Calculated properties

| Compound | Space group | Case | observed | Functional | Remark | Result |
|---|---|---|---|---|---|---|
| rhombohedral copper zinc oxide Cu2Zn3O5 | No. 160 | - | - | HSE06 | - | near-Fermi-level density of states (DOS, window half-width ≈ 0.2 eV) 0.281 states/eV per atom |
| Hf3Ti2In | Cmmm | - | - | LDA | - | near-Fermi-level density of states (DOS, window half-width ≈ 0.2 eV) 1.222 states/eV per atom |
| trigonal ordered Hg0.25Zn0.75Se0.5Te0.5 | No. 156 | ε_[11-20] = +1.5%, uniaxial | - | SevenNet-0+D3(BJ) (machine-learned potential) | - | V/N 27.0 A^3/atom |
| Ti3TaGa2C2 | P3m1 | - | - | HSE06 | - | near-Fermi-level density of states (DOS, window half-width ≈ 0.2 eV) 0.268 states/eV per atom |
| rhombohedral ordered Ge0.375Si0.625 | No. 160 | - | - | LDA | - | enthalpy of formation 0.02 eV per atom |
| rhombohedral V2CSn | No. 166 | - | - | r2SCAN | - | ρ_ph(300 K) in the ab plane 28.43 μΩ-cm; c-axis resistivity due to electron-phonon scattering at 300 K 50.16 μΩ-cm; dimensionless electron–phonon coupling λ_el-ph 0.661; electron MFP at 300 K 2.902 nm |
| tetragonal cesium magnesium phosphide CsMg4P3 | No. 123 | keeping the CsMg4As3 lattice | - | vdW-DF3-opt1 | - | theoretical minimum direct energy gap 1.477 eV |
| Pt4SeS3 | I-42m | - | - | r2SCAN+rVV10 | - | effective mass of electrons 0.95 m_0 |
| orthorhombic Zr4TaAl intermetallic | No. 38 | - | - | PET-MAD-S 1.6 (machine-learned potential) | - | shear modulus (VRH average) 28.63 GPa; Hill-averaged Young's modulus 78.20 GPa; highest Γ-point phonon frequency of the simulation cell 262.4 cm-1; ν_VRH 0.366; longitudinal sound velocity v_l (polycrystalline) 4.228 km s⁻¹; polycrystalline transverse sound velocity 1.945 km s⁻¹ |
| cubic sodium auride (NaAu) | No. 225 | - | - | PBEsol | - | V/N 25.4 A^3/atom |
| monoclinic ZnCaBa2C4O12 | No. 6 | - | - | r2SCAN | - | density 4.077 g cm⁻³; average nearest-neighbor distance 1.515 Å; length of lattice vector a 6.653 Å; cell length b 5.104 Å; lattice parameter c 7.818 Å; angle between the a and c axes of the conventional cell 107.9 ° |
| Pb4SeS2Te | Pmmm | - | - | HSE06 | - | V/N 29.5 A^3/atom |
| AlB2N3 | P3m1 | - | - | AM05 | - | V/N 7.4 A^3/atom |
| cubic scandium hafnium oxide Sc2Hf2O7 | No. 227 | - | - | r2SCAN | - | density 7.056 g cm⁻³; average nearest-neighbor distance 2.091 Å; length of lattice vector a 10.17 Å; average distance from the Sc site to its 8 nearest neighbors 2.336 Å |
| rhombohedral ordered Cd0.25Zn0.75Se0.75Te0.25 | No. 160 | - | - | PBEsol+U | - | V/N 24.5 A^3/atom |
| hexagonal zinc tungsten nitride ZnWN2 | No. 194 | ε_biax = -1.5% in the (10-10) plane | - | LDA | - | theoretical minimum direct energy gap 1.648 eV |
| tetragonal IrPtCu2 intermetallic | No. 99 | - | - | vdW-DF3-opt1 | - | V/N 13.1 A^3/atom |
| monoclinic La2YLuPSbBi2 | No. 6 | - | - | BEEF-vdW | - | theoretical energy gap 0.00 eV |
| cubic VPt3 intermetallic | No. 221 | ε_[001] = +3%, uniaxial | unstrained VPt3 (Pm-3m): saturation moment per atom = 0.025 μB (4.2 K, high-field magnetization to 150 kOe) | LDA | - | net magnetic moment μ 0.31 Bohr magnetons per atom |
| NaTlCaS2 | C2/m | - | - | r2SCAN+SOC | doubtful | effective mass of electrons 1.35 m_0 |
| rhombohedral ordered LiPbP0.5Sb0.5 | No. 160 | - | - | SevenNet-0 (machine-learned potential) | without LO-TO splitting | ω_max(Γ) 225 cm-1 |
| trigonal GaBAsSb | No. 156 | - | - | PBEsol | - | theoretical energy gap 0.00 eV |
| monoclinic yttrium oxide fluoride (YOF) | No. 14 | - | YOF (R-3m): volume = 13.10 Å³/atom (diffraction) | r2SCAN | - | V/N 14.2 A^3/atom |
| beta-PbO | Pbcm | +1% biaxial strain in the (100) plane | unstrained PbO (P4/nmm): smallest direct gap = 2.84 eV (300 K, optical absorption) | HSE12 | - | theoretical minimum direct energy gap 3.576 eV |
| tetragonal CdY2Ag intermetallic | No. 123 | - | - | mBEEF | - | V/N 25.1 A^3/atom |
| orthorhombic lanthanum bismuth gallium oxide LaBiGa2O6 | No. 44 | - | - | PBEsol | - | frequency of the lowest Γ-point optical mode (negative values denote imaginary frequencies) 32.01 cm-1; relative permittivity ε_r (electronic contribution, averaged over directions) 5.929; zero-frequency electronic refractive index (directional average) 2.435 |
| orthorhombic copper metagermanate | - | ε_biax = +1% in the (001) plane | unstrained CuGeO3 (Pmma): volume = 11.98 Å³/atom (diffraction) | r2SCAN+D3(BJ) | not the ground state | V/N 11.8 A^3/atom |
| tetragonal europium molybdenum cobalt phosphide EuMoCoP2 | No. 119 | - | - | PBEsol+SOC | - | theoretical energy gap 0.00 eV |
| monoclinic Sc2C3N6 | No. 12 | - | - | PBEsol | - | zero-frequency electronic refractive index (directional average) 2.429 |
| rhombohedral HgPb4S3Se2 | No. 160 | - | - | HSE06 | - | theoretical minimum direct energy gap 1.092 eV |
| monoclinic Mg6Ti2NbPb3 intermetallic | No. 12 | - | - | r2SCAN | - | V/N 20.5 A^3/atom |
| orthorhombic AlB4P4Sb | No. 44 | - | - | LDA | - | theoretical energy gap 0.00 eV |